GGA-PBEsol gives LaZn<sub>2</sub>Al<sub>2</sub> (space group #139) a crystal density of 5.571 g cm⁻³, a mean nearest-neighbour distance of 2.657 Å, a lattice parameter a of 4.215 Å, a c lattice constant of 10.86 Å and a La-site bond length averaged over the 16 nearest neighbours of 3.330 Å. In the lab, it shows a = 4.292, c = 11.015 Å (diffraction). BLYP gives nickel monosulfide (NiS) (space group #225) an average volume per atom of 14.2 Å³/atom. In the lab, NiS (R3m) shows a volume of 14.02 Å³/atom (diffraction).